{"formula": "Ti3Ta2Al11", "sg": "P4mm", "case": "ε_[100] = +3.6%, uniaxial", "xc": "EAM (force field)", "volume [Å^3/atom]": 17.1}
{"formula": "ordered Sn0.5Si0.5O2", "sg": "C2", "xc": "DFT (PBEsol)", "volume [Å^3/atom]": 18.1}
{"formula": "CoCu3Al3", "sg": "Imm2", "case": "+0.75% biaxial strain parallel to (100)", "xc": "MACE-MPA-0 (machine-learned potential)", "volume [Å^3/atom]": 12.9}
{"formula": "Ag3SI", "sg": "R3", "xc": "r2SCAN+D4", "volume [Å^3/atom]": 23.1, "observed": "volume = 23.06 Å³/atom (diffraction)"}
{"formula": "Y2ScAlO6", "sg": "P-6m2", "case": "+0.5% biaxial strain parallel to (0001)", "xc": "DFT-LDA", "volume [Å^3/atom]": 12.2}
{"formula": "ordered MgSn0.5Si0.5N2", "sg": "I-4", "case": "ε_[100] = +0.75%, uniaxial", "xc": "PET-OMat-S+D3(BJ) (machine-learned potential)", "volume [Å^3/atom]": 12.2}
{"formula": "ordered Ta0.5Nb0.5VN2", "sg": "Pmm2", "xc": "DFT (PBE)", "volume [Å^3/atom]": 9.9}
{"formula": "Gd2NiB10", "sg": "Pbam", "xc": "PBE+U", "volume [Å^3/atom]": 9.9}